Mg3BN3 [P4/mmm]
functional: SevenNet-0 (machine-learned potential)
volume: 10.9 Å³/atom
lab value: Mg3BN3 (P63/mmc): volume = 12.46 Å³/atom (diffraction)